Calculated properties

[DFT-LDA] IrRu₂Nb (P4/mmm, no. 123): V/N = 14 A^3/atom
[PET-OMAD-S (machine-learned potential)] AlIn₂Sb₃ (P3m1, no. 156) (remark: without LO-TO splitting): maximum zone-center phonon frequency (no LO-TO splitting) = 307 cm⁻¹
[WC] YKS₂ (R3̄m, no. 166): softest optical mode frequency at q = 0 (negative if unstable) = 110.8 cm⁻¹
[SCAN] Cu3Au-type Ir₃Nb: density of states within about 0.2 eV of the Fermi energy = 0.326 states/eV per atom, average v_F = 6.750 10⁵ m/s
[GGA-PBE] Ga₂Y (P6/mmm, no. 191) (remark: doubtful: it includes the strain energy of another functional's geometry): formation energy per atom = -0.7 eV atom⁻¹ [measured: formation enthalpy = -204 kJ/mol (give or take 0.024, by direct synthesis calorimetry)]
[r²SCAN] Cs₂GeCl₆ (Fm3̄m, no. 225): calculated density = 3.328 g cm⁻³, mean nearest-neighbor separation = 2.615 Å, lattice parameter a = 10.32 Å, average Ge-site bond length (6 nearest neighbors) = 2.316 Å [measured: density = 3.45 g/cm³ ((NH4)2PtCl6 type, single crystal), a = 10.21 Å (I1_1)]
[PET-OMat-S (machine-learned potential)] NbWGeSi₃ (P4mm, no. 99): V/N = 15 A^3/atom
[GGA-PBEsol] AlAs, at 2 GPa: Poisson's ratio (Voigt–Reuss–Hill average) = 0.286, aggregate compressional wave velocity V_P = 5.935 km/s, polycrystalline shear wave velocity = 3.251 km/s, θ_D from elastic constants = 383.7 K [measured: AlAs (F-43m) at ambient pressure: Poisson's ratio = 0.27, longitudinal speed of sound = 5.7 km/s (approximate, derived from GaAs/AlAs superlattice line frequencies with elastic model, along growth axis, Raman folded acoustic phonons); AlAs (sphalerite, F-43m) at ambient pressure: Debye temperature = 417 K]